{"formula": "rhombohedral Ba₃Ca₃Bi₂SbH₃", "sg": "R32", "case": "pressure: 2 GPa", "xc": "hybrid DFT (HSE06)", "frequency of the lowest Γ-point optical mode (negative values denote imaginary frequencies) [cm-1]": 42.79}
{"formula": "orthorhombic Fe₃RuGa₁₂", "sg": "Amm2", "xc": "r2SCAN+rVV10", "conduction-band effective mass [m0]": 0.90}
{"formula": "tetragonal ordered Ga₀.₂₅Al₀.₇₅N", "sg": "I4̄2m", "xc": "DFT (PBEsol)", "calculated smallest direct gap [eV]": 3.287, "measured": "Ga0.25Al0.75N (alloy, wurtzite, P63mc): band gap = 5.25 eV (film, 300 K, deep-UV photoluminescence)"}
{"formula": "SrTa2S5O", "sg": "Cm", "case": "+1% uniaxial strain along [001]", "xc": "DFT (PBEsol)", "frequency of the lowest Γ-point optical mode (negative values denote imaginary frequencies) [cm-1]": -39.35}
{"formula": "tetragonal Cu₃Al", "sg": "P4/mmm", "xc": "hybrid DFT (HSE06)", "calculated bandgap [eV]": 0.00}
{"formula": "CuY2S3", "sg": "P-3m1", "xc": "DFT (r2SCAN)", "cell volume per atom [Å^3/atom]": 19.7}
{"formula": "tetragonal PtNi₂Ga", "sg": "I4̄m2", "xc": "PBEsol+SOC", "magnetic moment per atom [μB per atom]": 0.02}
{"formula": "trigonal AgAlS₂", "sg": "P3m1", "xc": "PBE0", "calculated bandgap [eV]": 3.53, "measured": "AgAlS2 (chalcopyrite, I-42d): band gap = 3.13 eV"}
{"formula": "tetragonal MoPt₃Zn₂", "sg": "P4/mmm", "xc": "PET-OMat-S (machine-learned potential)", "remark": "without LO-TO splitting", "maximum zone-center phonon frequency (no LO-TO splitting) [cm-1]": 217}
{"formula": "orthorhombic B₄PAsSb₂", "sg": "Amm2", "xc": "TASK", "conduction-band effective mass [m0]": 0.30}
{"formula": "tetragonal Ca₄CuZn", "sg": "P4/mmm", "xc": "optB88-vdW", "cell volume per atom [Å^3/atom]": 29.1}
{"formula": "Ta3Ni2", "sg": "I4/mmm", "xc": "OFR2", "electronic density of states near the Fermi level (within about 0.4 eV) [states/eV per atom]": 0.783}
{"formula": "monoclinic MgZnHg₄Se₄Te₂", "sg": "Cm", "case": "pressure: 2 GPa", "xc": "DFT (PBEsol)", "frequency of the lowest Γ-point optical mode (negative values denote imaginary frequencies) [cm-1]": 18.34}
{"formula": "cubic MgHfCoGa", "sg": "F4̄3m", "xc": "DFT (r2SCAN)", "remark": "doubtful: a missing or small moment may come from starting with too little spin, or none", "electronic density of states near the Fermi level (within about 0.2 eV) [states/eV per atom]": 0.564, "⟨vF⟩ [10⁵ m/s]": 2.912}
{"formula": "monoclinic BaSnO₃", "sg": "C2/m", "xc": "DFT (PBEsol)", "remark": "without LO-TO splitting", "maximum zone-center phonon frequency (no LO-TO splitting) [cm-1]": 668, "measured": "BaSnO3 (cubic perovskite, Pm-3m): highest zone-centre phonon = 723 cm⁻¹ (single crystal, LO3 mode, flux-grown, far-IR spectroscopy)"}
{"formula": "monoclinic CuPtAg₄", "sg": "C2/m", "xc": "MS-B86bl", "remark": "doubtful: it includes the strain energy of another functional's geometry", "formation energy per atom [eV atom⁻¹]": 0.05}
{"formula": "cubic Lu₄Pd₃PtBi₄", "sg": "P4̄3m", "xc": "hybrid DFT (HSE06)", "bulk modulus B [GPa]": 91}
{"formula": "tetragonal Bi₂O₂Se", "sg": "I4/mmm", "case": "shear strain of +1.5% between the [001] and [110] directions", "xc": "hybrid DFT (HSE06)", "avg. NN distance rNN [Å]": 2.485, "shortest bond length from Se to its first coordination sphere [Å]": 3.234, "maximum distance from Se to its first-shell neighbors [Å]": 3.876}
{"formula": "rhombohedral Ta₂CoAl₃", "sg": "R3̄m", "xc": "DFT (r2SCAN)", "electronic density of states near the Fermi level (within about 0.2 eV) [states/eV per atom]": 0.752, "direction-averaged ωp [eV]": 3.386, "unscreened plasma energy in the basal plane [eV]": 3.291, "Drude ħω_p (c-axis component) [eV]": 3.568, "mean ρ0 × λ over crystal directions [10⁻¹⁶ Ω m²]": 14.23, "resistivity–mean free path product in the basal plane [10⁻¹⁶ Ω m²]": 15.08}
{"formula": "rhombohedral BaSr₂Sc₃Sn₃H₃", "sg": "R32", "xc": "DFT (PBEsol)", "remark": "without LO-TO splitting", "maximum zone-center phonon frequency (no LO-TO splitting) [cm-1]": 916}
{"formula": "1T-PdSe2", "sg": "P-3m1", "xc": "rev-vdW-DF2", "electronic density of states near the Fermi level (within about 0.2 eV) [states/eV per atom]": 0.418, "⟨vF⟩ [10⁵ m/s]": 5.587}
{"formula": "monoclinic In₂AlGaAs₂Sb₂", "sg": "Pm", "case": "(001) plane strained biaxially by +3%", "xc": "optB88-vdW", "remark": "without LO-TO splitting", "maximum zone-center phonon frequency (no LO-TO splitting) [cm-1]": 299}
{"formula": "trigonal ZrSnPt₃Se₁₀", "sg": "P3m1", "case": "pressure: 1.5 GPa", "xc": "r2SCAN+D3(BJ)", "a-axis lattice constant [Å]": 3.743, "cell length c [Å]": 27.09, "ρ [g/cm3]": 8.005, "avg. NN distance rNN [Å]": 2.578}
{"formula": "tetragonal MgY₂ZrN₄", "sg": "I4̄2m", "case": "using the MgIn₂ZrN₄ cell parameters", "xc": "DFT (r2SCAN)", "frequency of the lowest Γ-point optical mode (negative values denote imaginary frequencies) [cm-1]": 176.2, "average high-frequency dielectric constant": 6.018, "isotropically averaged refractive index n(λ → ∞)": 2.453, "ne − no": 0.059}
{"formula": "hexagonal Pt₂B", "sg": "P6₃/mmc", "xc": "DFT (PBEsol)", "remark": "without LO-TO splitting", "maximum zone-center phonon frequency (no LO-TO splitting) [cm-1]": 548}
{"formula": "monoclinic W₂Re₂TeSSe₆", "sg": "Pm", "xc": "DFT-LDA", "remark": "doubtful: it includes the strain energy of another functional's geometry", "formation energy per atom [eV atom⁻¹]": -0.36}
{"formula": "hexagonal RbScO₂", "sg": "P6₃/mmc", "case": "+1% [11̄00] uniaxial strain", "xc": "hybrid DFT (HSE06)", "calculated smallest direct gap [eV]": 5.524, "energy relative to the unstrained structure [meV/atom]": 0.907, "uniaxial normal stress (compression negative) [GPa]": 1.980}
{"formula": "rhombohedral ordered Ba₀.₈Ca₀.₂Te", "sg": "R3̄m", "xc": "optB88-vdW", "elastic-constant Debye temperature TD [K]": 194.2}
{"formula": "tetragonal Rb₂CdF₂Br₂", "sg": "I4/mmm", "xc": "r2SCAN+D3(BJ)", "formation energy per atom [eV atom⁻¹]": -2.32}
{"formula": "hexagonal TiMoN₂", "sg": "P6̄", "xc": "r2SCAN+SOC", "formation energy per atom [eV atom⁻¹]": -1.17}
{"formula": "cubic RuIr₃", "sg": "Pm3̄m", "xc": "LDA (VWN)", "electronic density of states near the Fermi level (within about 0.4 eV) [states/eV per atom]": 0.918}
{"formula": "rhombohedral Ba₂CuSi", "sg": "R3m", "xc": "DFT (PBEsol)", "remark": "without LO-TO splitting", "maximum zone-center phonon frequency (no LO-TO splitting) [cm-1]": 237}